When full-Heusler Co2MnAl is calculated with GGA-PBE, the density is 7.18 g/cm³, the energy above competing phases is -44 meV/atom, the cohesive energy is 4.69 eV/atom and the states at Fermi level is 0.41 per eV per atom.
When orthorhombic Y2Te3 [Pnma, No. 62] is calculated with r²SCAN+rVV10, the volume is 32.1 Å³ per atom.
We ran r²SCAN+rVV10 on CsAgMg2Te3 [P42/mmc] and found that its density is 4.48 g/cm³, its energy above competing phases is 107 meV/atom and its cohesive energy is 3.02 eV/atom.
When trigonal RbBi2ClF6 [P-3m1, No. 164] is calculated with HSE, the calculated band gap is 5.74 eV.
When cubic Ca3N2 is calculated with r²SCAN, the volume is 18.5 Å³ per atom.
We ran r²SCAN on orthorhombic Sr3SiO [Pnma, No. 62] and found that its volume is 25.6 Å³ per atom. Experiment gives it a volume of 25.54 Å³/atom (diffraction).
When orthorhombic LiSi2N3 [Cmc21, No. 36] is calculated with DD-r²SCANH, the excess of the least direct gap over the band gap by DD-r2SCANH is 0.50 eV.
When tetragonal KFe3O4 [I-42d, No. 122] is calculated with r²SCAN+U, the formation energy is -1.48 eV per atom.
We ran HSE06+D3 on Cs3Sb [P63/mmc] and found that its formation energy is -0.44 eV per atom.
When tetragonal LuCuSe2 [P-421m, No. 113] is calculated with HSE, the calculated least direct gap is 1.97 eV.
When monoclinic Li4Fe3WO8 [C2, No. 5] is calculated with r²SCAN+U, the calculated least direct gap is 1.80 eV.
When RbF2 [I4/mmm] is calculated with HSE, the magnetic moment is 0.00 μB per atom.